Task: estimate the PBEsol result for wurtzite magnesium sulfide (No. 186) (+0.8% (0001) biaxial strain) (remark: without LO-TO splitting).
Answer: top zone-centre optical mode 335 cm-1
As measured, unstrained MgS (Fm-3m) has a highest zone-centre phonon of 240 cm⁻¹ (infrared spectroscopy).

Q: What does EAM (force field) give for B2 nickel monoaluminide (No. 221) (-0.8% (111) biaxial strain) (remark: without LO-TO splitting)?
A: The top zone-centre optical mode is 335 cm-1.

Q: What does PET-OMAD-S (machine-learned potential) give for the Ag-Pd-Sn compound Ag5PdSn2 (No. 25) (remark: without LO-TO splitting)?
A: The top zone-centre optical mode is 173 cm-1.

Task: estimate the PBEsol result for ordered Ba0.5Sr0.5F2 (No. 129) (remark: without LO-TO splitting).
Answer: top zone-centre optical mode 352 cm-1

Task: estimate the PBE+D3(BJ) result for zirconium platinum selenide (ZrPtSe4) (No. 13) (+1% (100) biaxial strain) (remark: without LO-TO splitting).
Answer: top zone-centre optical mode 254 cm-1

Task: estimate the PBE+D3(BJ) result for indium gallium arsenide (InGa2As3) (No. 119) (remark: without LO-TO splitting).
Answer: top zone-centre optical mode 255 cm-1

Q: What does PBEsol give for a nanosheet of SnO (tin monoxide) (remark: without LO-TO splitting)?
A: The top zone-centre optical mode is 523 cm-1.

Q: What does PET-MAD-S 1.6+D3(BJ) (machine-learned potential) give for BiTeI (bismuth telluroiodide) (No. 186) (remark: without LO-TO splitting)?
A: The top zone-centre optical mode is 157 cm-1.
In the lab, BiTeI (trigonal layered ambient-pressure phase, P3m1) shows a highest zone-centre phonon of 150 cm⁻¹ (single crystal, polarised Raman spectroscopy).

Task: estimate the MACE-MPA-0 (machine-learned potential) result for sodium lanthanum zirconium oxide (NaLaZr2O6) (No. 8) (remark: without LO-TO splitting).
Answer: top zone-centre optical mode 775 cm-1

Q: What does PBEsol give for AlAsPSb (No. 156) (remark: without LO-TO splitting)?
A: The top zone-centre optical mode is 474 cm-1.

Task: estimate the SevenNet-l3i5 (machine-learned potential) result for a nanosheet of MoS2 (molybdenum disulfide) (-0.8% in-plane uniaxial strain perpendicular to the shortest lattice vector) (remark: without LO-TO splitting).
Answer: top zone-centre optical mode 469 cm-1

Q: What does PET-OMAD-S (machine-learned potential) give for CaF2-type Ga2Pt (remark: without LO-TO splitting)?
A: The top zone-centre optical mode is 171 cm-1.

Q: What does GFN1-xTB (tight binding) give for GeC (germanium carbide) (No. 156) (-3% (0001) biaxial strain) (remark: without LO-TO splitting)?
A: The top zone-centre optical mode is 702 cm-1.

Q: What does PBEsol give for ScGa2AlO6 (R3) (-0.75% biaxial strain in the (0001) plane) (remark: without LO-TO splitting)?
A: The top zone-centre optical mode is 683 cm-1.

Task: estimate the PET-OMAD-S (machine-learned potential) result for Ge7Si (P3m1) (-0.75% uniaxial strain along [11-20]) (remark: without LO-TO splitting).
Answer: top zone-centre optical mode 383 cm-1

Task: estimate the PBEsol result for InGaPSb (R3m) (-0.75% biaxial strain in the (0001) plane) (remark: without LO-TO splitting).
Answer: top zone-centre optical mode 332 cm-1

Q: What does MACE-MPA-0 (machine-learned potential) give for yttrium gallium nitride (YGaN2) (No. 8) (remark: without LO-TO splitting)?
A: The top zone-centre optical mode is 618 cm-1.

Task: estimate the RPBE result for zinc-blende Sn0.5Ge0.5 (+3% (001) biaxial strain) (remark: without LO-TO splitting).
Answer: top zone-centre optical mode 203 cm-1

Q: What does GFN1-xTB (tight binding) give for molybdenum platinum sulfide (MoPtS4) (No. 12) (remark: doubtful: it relaxed to a cell whose proportions differ from the given one's by over 8%; without LO-TO splitting)?
A: The top zone-centre optical mode is 311 cm-1.

Task: estimate the r2SCAN result for ThCr2Si2-type Ir2Si2Y (at 9 GPa) (remark: without LO-TO splitting).
Answer: top zone-centre optical mode 534 cm-1

Q: What does PBE give for Ba2PbSn3O9 (P4/mmm) (remark: without LO-TO splitting)?
A: The top zone-centre optical mode is 693 cm-1.

Q: What does PBEsol give for ordered GaP0.5As0.5 (No. 31) (remark: without LO-TO splitting)?
A: The top zone-centre optical mode is 364 cm-1.

Q: What does PET-MAD-S 1.6 (machine-learned potential) give for the Ti-W compound TiW (No. 65) (remark: without LO-TO splitting)?
A: The top zone-centre optical mode is 226 cm-1.

Q: What does LDA give for a nanosheet of Sb2SeTe2 (remark: without LO-TO splitting)?
A: The top zone-centre optical mode is 188 cm-1.

Task: estimate the PBE result for ordered Al0.5Ga1.5O3 (No. 146) (+3% (0001) biaxial strain) (remark: without LO-TO splitting).
Answer: top zone-centre optical mode 623 cm-1

Q: What does PBEsol give for AsBaCa2P (No. 99) (remark: without LO-TO splitting)?
A: The top zone-centre optical mode is 322 cm-1.

Q: What does PBEsol give for rutile SnO2 (P42/mnm) (+2% uniaxial strain along [001]) (remark: without LO-TO splitting)?
A: The top zone-centre optical mode is 729 cm-1.
In the lab, unstrained SnO2 (rutile, P42/mnm) shows a highest zone-centre phonon of 782 cm⁻¹ (single crystal, B2g, Raman active).

Task: estimate the MACE-MPA-0 (machine-learned potential) result for Cd2LaO6Sb (No. 148) (remark: without LO-TO splitting).
Answer: top zone-centre optical mode 650 cm-1

Task: estimate the LDA result for TaNbP2 (Pmm2) (remark: without LO-TO splitting).
Answer: top zone-centre optical mode 405 cm-1

Q: What does PBE give for defect chalcopyrite mercury indium selenide (+1.5% (001) biaxial strain) (remark: without LO-TO splitting)?
A: The top zone-centre optical mode is 196 cm-1.

Task: estimate the GFN1-xTB (tight binding) result for rock-salt titanium nitride (No. 225) (ε = +1.5% along [111], all other strain components zero) (remark: without LO-TO splitting).
Answer: top zone-centre optical mode 270 cm-1

Q: What does optB88-vdW give for ordered Sc0.5In0.5N (No. 166) (-3% [0001] uniaxial strain) (remark: without LO-TO splitting)?
A: The top zone-centre optical mode is 576 cm-1.